Calculated properties

compound; symmetry; observed; functional; result
hexagonal MgB2; -; plasma energy 6.3 eV (in the basal plane, 295 K, ellipsometry and reflectivity), plasma energy 6.3 eV (roughly, along c, from the spectral weight below 1.7 eV, at room temperature, by ellipsometry and reflectivity, on a single crystal); r2SCAN; "a-axis plasma energy 7.3 eV; Drude plasma energy ħω_p in the c direction 6.7 eV"
HoB12; Fm-3m; -; r2SCAN; "free-carrier plasma frequency 5.4 eV; rms Fermi velocity 1.11 ×10⁶ m/s; ħω_ln 40 meV; λ-weighted rms phonon frequency √⟨ω²⟩ 61 meV; λ⟨ω²⟩ 1100 meV²; phonon energy ħω where cumulative λ(ω) reaches λ/2 41 meV"
CrCoGe; P6_3/mmc; -; PBEsol; "ħω_p for each spin channel 2.8 eV; per-spin electronic density of states D(EF) 0.48 per eV per atom; spin-resolved e–ph coupling parameter, either spin 0.84; transport e-ph coupling strength for each spin direction 0.74"
La2RhIrB2N2; P-4m2; -; r2SCAN; "a-axis plasma energy 3.7 eV; Drude plasma energy ħω_p in the c direction 3.5 eV"
ScAg2; I4/mmm; -; r2SCAN; "a-axis plasma energy 4.6 eV; Drude plasma energy ħω_p in the c direction 4.2 eV"
DyPtSi; Pnma; -; r2SCAN; "a-axis plasma energy 3.5 eV; ωp (E ∥ b) 5.1 eV; Drude plasma energy ħω_p in the c direction 3.8 eV"
Ag3BiSe4; I-42m; -; r2SCAN; "free-carrier plasma frequency 2.1 eV; rms Fermi velocity 0.33 ×10⁶ m/s; Fermi-level density of states g(EF) summed over spin 0.45 per eV per atom; λep 0.55; electron-phonon coupling parameter for transport 0.53; phonon energy at which the cumulative transport electron-phonon coupling reaches half its total 4.5 meV"
Ta3B4; Immm; -; PBEsol with spin–orbit coupling; "free-carrier plasma frequency 5.7 eV; rms Fermi velocity 0.70 ×10⁶ m/s; Fermi-level density of states g(EF) summed over spin 0.26 per eV per atom; λep 0.36; electron-phonon coupling parameter for transport 0.36; phonon energy at which the cumulative transport electron-phonon coupling reaches half its total 22 meV"
Ti6O; P-31c; -; r2SCAN; "free-carrier plasma frequency 2.2 eV; rms Fermi velocity 0.22 ×10⁶ m/s; Fermi-level density of states g(EF) summed over spin 0.56 per eV per atom; λep 0.48; electron-phonon coupling parameter for transport 0.45; phonon energy at which the cumulative transport electron-phonon coupling reaches half its total 20 meV"
ScCu4Si2; P42/mnm; -; r2SCAN; "a-axis plasma energy 3.3 eV; Drude plasma energy ħω_p in the c direction 4.8 eV"
La6As2P3Se; C2/m; -; r2SCAN; "free-carrier plasma frequency 2.8 eV; rms Fermi velocity 0.64 ×10⁶ m/s; ħω_ln 18 meV; λ-weighted rms phonon frequency √⟨ω²⟩ 21 meV; λ⟨ω²⟩ 71 meV²; phonon energy ħω where cumulative λ(ω) reaches λ/2 18 meV"
Sc4AsTe3; Cmmm; -; PBEsol with spin–orbit coupling; "free-carrier plasma frequency 3.1 eV; rms Fermi velocity 0.40 ×10⁶ m/s; ħω_ln 15 meV; λ-weighted rms phonon frequency √⟨ω²⟩ 19 meV; λ⟨ω²⟩ 110 meV²; phonon energy ħω where cumulative λ(ω) reaches λ/2 16 meV"